Computed values

Task: estimate the r²SCAN+rVV10 result for ruarsite (RuAsS) (P21/c).
Answer: calculated Eg 1.02 eV
Experiment gives it an optical gap of 1.2 eV (arsenopyrite type, 298 K, approximate, diffuse reflectance).

Q: What does r²SCAN+rVV10 give for BaIr2Sn2 (P4/nmm)?
A: The calculated Eg is 0.00 eV.

Q: What does DFT-HSE06 give for WBiSrKO6 (P4_2/nnm, tetragonal)?
A: The calculated Eg is 2.82 eV.

Task: estimate the DFT-HSE06 result for TlLuTe2 (R-3m).
Answer: calculated Eg 1.10 eV

Q: What does DFT-r2SCAN give for In3Ti13 (P-6m2, hexagonal)?
A: The calculated Eg is 0.00 eV.

Task: estimate the DFT-HSE06 result for SnTe3O8 (Ia-3).
Answer: calculated Eg 4.65 eV

Task: estimate the HSE06+D3 result for Er2SiI2 (R-3m, rhombohedral) (remark: 4f levels left out).
Answer: calculated Eg 0.29 eV

Task: estimate the DFT-HSE06 result for Re3K2S6 (C2/c, monoclinic).
Answer: calculated Eg 2.24 eV

Task: estimate the DFT-HSE06 result for LiSi2N3 (Cmc2_1, orthorhombic).
Answer: calculated Eg 6.51 eV
When it is measured, the optical gap is 6.4 eV (the energy of exciton creation, at an unstated temperature, by diffuse reflectance).

Q: What does DFT-r2SCAN give for V4Cs2O9 (I-42d, tetragonal)?
A: The calculated Eg is 1.64 eV.

Task: estimate the DFT-HSE06 result for Al2Nd2SrO7 (I4/mmm, tetragonal) (remark: 4f levels left out).
Answer: calculated Eg 4.74 eV

Task: estimate the DFT-HSE06 result for KGe3P3 (Pmc2_1, orthorhombic).
Answer: calculated Eg 1.85 eV

Q: What does DFT-HSE06 give for PtCa35N12Te18 (P1, triclinic)?
A: The calculated Eg is 1.97 eV.

Task: estimate the DFT-HSE06 result for UNa2O4 (Pbam, orthorhombic).
Answer: calculated Eg 3.90 eV

Task: estimate the DFT-HSE06 result for Sr4BiZrV6O22 (P1).
Answer: calculated Eg 1.99 eV

Q: What does DFT-HSE06 give for Sn15Zn16OsSb16P16 (P1, triclinic)?
A: The calculated Eg is 0.82 eV.

Q: What does DFT-HSE06 give for Al11Sc12AsN24 (Pm, monoclinic)?
A: The calculated Eg is 2.50 eV.

Task: estimate the DFT-HSE06 result for Ag32Sn7OsSe32 (Cm).
Answer: calculated Eg 0.65 eV

Task: estimate the DFT-HSE06 result for GaZn3YBaO7 (P6_3mc, hexagonal).
Answer: calculated Eg 4.02 eV

Task: estimate the DFT-HSE06 result for MnHg8Cu8Ag8Ge7S32 (I-4, tetragonal).
Answer: calculated Eg 0.00 eV

Q: What does r²SCAN+rVV10 give for Sb2Se2S (Pnma, orthorhombic)?
A: The calculated Eg is 1.23 eV.
Experiment gives Sb2Se2S (alloy, Pnma) a band gap of 1.25 eV (nanostructure, optical absorption).

Q: What does r²SCAN+rVV10 give for Cd3HgTe4 (I-42m, tetragonal)?
A: The calculated Eg is 0.73 eV.
Experimentally, Cd0.75Hg0.25Te (alloy, F-43m) has an optical gap of 1.03 eV (film, electrodeposited, annealed at 300 C, optical absorption).

Task: estimate the DFT-HSE06 result for LuBi3Cu4W8O32 (P-1).
Answer: calculated Eg 2.54 eV

Task: estimate the r²SCAN+rVV10 result for TaCsS3 (P6_3mc, hexagonal).
Answer: calculated Eg 0.55 eV